| Crystal | Symmetry | Case | experiment | Theory | Remark | Result |
|---|---|---|---|---|---|---|
| β-Mg2Si | - | - | smallest direct gap = 2.17 eV | HSE03 | - | theoretical smallest direct gap 2.424 eV |
| orthorhombic ZnGeN2 | Pna21 | (001) biaxial strain, ε = -3% | - | revPBE | - | hole mass (harmonic mean over directions) 0.502 m_e |
| orthorhombic LuFe2Al10 | Cmcm | - | - | PBE | - | lattice constant a 8.913 Å; lattice constant b 10.09 Å; lattice constant c 8.935 Å |
| orthorhombic Ti2VMoN2 | Imm2 | uniaxial strain ∥ [010]: +2% | - | r2SCAN | - | lattice constant a 4.021 Å; lattice constant b 4.339 Å; lattice constant c 8.272 Å; density 6.229 g/cm³; mean distance to the nearest neighbour 2.004 Å; shortest distance from Ti to its first shell of neighbours 2.010 Å |
| L11 NiCu | - | at a pressure of 4 GPa | - | PBEsol | - | theoretical band gap 0.00 eV |
| tetragonal ordered PbS0.6Te0.4 | I4/mmm | - | - | PBE | - | theoretical band gap 0.23 eV |
| orthorhombic Y3Sc3FeSb2 | Amm2 | - | - | PET-OMat-S (machine-learned potential) | without LO-TO splitting | highest zone-center phonon 223 cm⁻¹ |
| Hf2TiSiO8 | I-4m2 | +2.4% uniaxial strain along [110], other dimensions held | - | GLLB-SC | - | theoretical band gap 6.35 eV |
| fluorite TiO2 | Fm-3m | - | TiO2 (P42/mnm): volume = 10.39 Å³/atom (diffraction) | LDA+U | - | volume 9.2 Å³ per atom |
| BaCuFeAs2 | F222 | on the lattice of BaAgFeAs2 | - | RPBE | - | density of states within about 0.4 eV of the Fermi level 0.405 states/eV per atom; largest spin moment on one atom 2.978 μB |
| orthorhombic ordered Ge0.25Si0.75O2 | Cmmm | (001) biaxial strain, ε = +3% | - | GLLB-SC | - | theoretical smallest direct gap 6.077 eV |
| rock-salt TiN | - | - | - | PBEsol | - | density of states within about 0.2 eV of the Fermi level 0.418 states/eV per atom; mean Fermi velocity 7.148 10⁵ m/s |
| perovskite-type Sc3BIn | - | - | volume = 18.96 Å³/atom (diffraction) | PBEsol | - | volume 20.0 Å³ per atom |
| rhombohedral ordered AlTe0.5Se0.5 | R3m | - | - | PET-OMat-S+D3(BJ) (machine-learned potential) | without LO-TO splitting | highest zone-center phonon 443 cm⁻¹ |
| tetragonal Pb4SnSe5 | I4/mmm | (001) biaxial strain, ε = -1% | - | GFN1-xTB (tight binding) | - | volume 24.7 Å³ per atom |
| β-brass (CuZn) | Pm-3m | - | shear modulus = 36.9 GPa (298 K, Hill average of single-crystal elastic constants, ultrasonic), C11 = 129.1 GPa (experiment), C12 = 109.7 GPa (single crystal); CuZn (bcc): Young's modulus = 98.067 GPa (polycrystal) | PBE | - | density of states within about 0.2 eV of the Fermi level 0.252 states/eV per atom; mean Fermi velocity 12.85 10⁵ m/s; shear modulus (Hill average) 33.31 GPa; Young's modulus (Hill average) 91.07 GPa; elastic constant C11 122.7 GPa; elastic constant C12 110.1 GPa |
| orthorhombic InGa2N3 | Cmc21 | - | - | LDA | - | theoretical band gap 1.02 eV |
| tetragonal ordered Zn0.5Hg0.5S | P-4m2 | - | - | SevenNet-0 (machine-learned potential) | - | lowest optical phonon at the zone centre (negative if imaginary) 51.91 cm⁻¹ |
| MoSSe | - | 2D sheet, uniaxially strained by +3.6% along a shortest lattice vector | - | PBE | doubtful | electron affinity 3.94 eV |
| LiNbO3-type MnTiO3 | - | - | - | r2SCAN | - | theoretical smallest direct gap 1.343 eV |
| cubic CuIn4GaS8 | F-43m | (111) biaxial strain, ε = +2% | - | LDA | - | volume 21.0 Å³ per atom |
| Hg-1223 (HgBa2Ca2Cu3O8) | - | uniaxial strain ∥ [100]: +2.4% | - | PBEsol | - | energy relative to the unstrained cell 3.614 meV/atom; uniaxial stress, positive in tension 3.468 GPa |
| MnTe2 | Pa-3 | +3% biaxial strain in the (110) plane | - | PBE | doubtful | energy relative to the unstrained cell 10.85 meV/atom |
| cubic SrF2 | Fm-3m | - | - | GW (G₀W₀@PBE) | - | theoretical smallest direct gap 10.12 eV |
| trigonal BeZnS2 | P3m1 | - | - | GW (G₀W₀@PBE) | - | theoretical smallest direct gap 4.396 eV |
| cubic LaIn3 | Pm-3m | - | - | PBE+SOC | doubtful | mean Fermi velocity 5.666 10⁵ m/s |
| orthorhombic TaMo | Cmmm | - | - | rev-vdW-DF2 | - | density of states within about 0.2 eV of the Fermi level 0.686 states/eV per atom; mean Fermi velocity 6.851 10⁵ m/s |
| monoclinic AuAgTe4 | P2/c | (100) biaxial strain, ε_∥ = -4.5%, ε_⊥ = 0 | - | PBE+D3(BJ) | - | mean in-plane stress, positive in tension -3.593 GPa |
| hexagonal BaTiO3 | P63/mmc | -2% uniaxial strain along [1-100] | - | PBE | - | lowest optical phonon at the zone centre (negative if imaginary) -157.9 cm⁻¹ |
| WTe2 | - | 2D sheet, uniaxial strain ε_yy = -0.8%, y in-plane and ⊥ shortest lattice vector | - | r2SCAN | - | ionization energy 4.79 eV |
| tetragonal La2ScAlO6 | P4/mmm | - | - | PET-OMat-S (machine-learned potential) | - | volume 12.3 Å³ per atom |
| tetragonal LiCa2LaTi4O12 | I4/mmm | - | - | LDA | - | volume 11.1 Å³ per atom |